Simulation summary

crystal & space group & system & method & average volume per atom [Å³ per atom] & measured \\
\hline
Hf$_{3}$N$_{2}$ & R3m & -0.75% biaxial strain parallel to (0001) & DFT-PBEsol & 13.5 & - \\
antifluorite beryllium carbide & - & +2.4% biaxial strain parallel to (110) & SevenNet-l3i5 (machine-learned potential) & 7.0 & unstrained Be2C (Fm-3m): volume = 6.77 Å³/atom (diffraction) \\
SiGe & Cm & - & r2SCAN+rVV10 & 21.3 & - \\
CsCl-type barium sulphide & - & - & DFT-PBE & 28.7 & BaS (Fm-3m): volume = 32.58 Å³/atom (diffraction) \\
Ge$_{5}$Si$_{3}$Sn$_{2}$ & Imm2 & uniaxial strain ε = +1.5% along [010] & DFT (LDA) & 23.2 & - \\
Se$_{8}$Ti$_{3}$Zr & P-4m2 & - & DFT (LDA) & 21.7 & - \\
zincblende indium(III) antimonide & F-43m & uniaxial strain ε = +1% along [001] & DFT-PBE & 36.6 & unstrained InSb (F-43m): volume = 34.12 Å³/atom (diffraction) \\
CHf$_{2}$N$_{2}$Zr & Imm2 & -1% biaxial strain parallel to (001) & DFT (LDA) & 11.4 & - \\
cinnabar-type mercuric telluride & - & - & DFT-PBEsol & 29.9 & HgTe (F-43m): volume = 33.70 Å³/atom (diffraction) \\
Au$_{2}$S$_{6}$TeV$_{3}$ & P-62m & - & PET-MAD-S 1.6 (machine-learned potential) & 17.5 & - \\
BaOSeZn & Pm & +1.5% biaxial strain parallel to (001) & DFT-PBE & 23.5 & - \\
Ge$_{2}$Si$_{2}$TaW & P4mm & - & DFT-PBEsol & 14.6 & - \\
Al6N5P & P3m1 & - & DFT-PBEsol & 11.7 & - \\
La$_{2}$O$_{6}$PtV & P4/mmm & - & MACE-MPA-0 (machine-learned potential) & 12.9 & - \\
BaSSb$_{2}$Ti$_{2}$ & P4/mmm & uniaxial strain ε = -0.8% along [001] & PET-OMat-S (machine-learned potential) & 24.6 & - \\
N$_{6}$Ti$_{3}$VW$_{2}$ & Amm2 & at a pressure of 2 GPa & DFT (LDA) & 9.1 & - \\
niobium metal & Im-3m & - & DFT-PBEsol & 17.4 & volume = 17.98 Å³/atom (diffraction) \\
CNNbTa & P3m1 & - & DFT-r2SCAN & 11.3 & - \\
AlInO$_{5}$Zn$_{2}$ & P6$_{3}$/mmc & - & SevenNet-l3i5 (machine-learned potential) & 11.8 & - \\
Au$_{2}$CuIn$_{3}$Sn$_{6}$ & P-3m1 & - & DFT-PBE & 26.6 & - \\
mercuric hexafluorosilicate & P4/mmm & - & r2SCAN+D3(BJ) & 18.1 & - \\
N$_{2}$VZr & Pmmm & - & SevenNet-0 (machine-learned potential) & 10.8 & - \\
Ge$_{3}$Si & R3m & -2.25% biaxial strain parallel to (0001) & Tersoff (force field) & 21.2 & - \\
CuHf$_{5}$Sn$_{3}$ & P6$_{3}$/mcm & - & DFT-PBE & 20.9 & - \\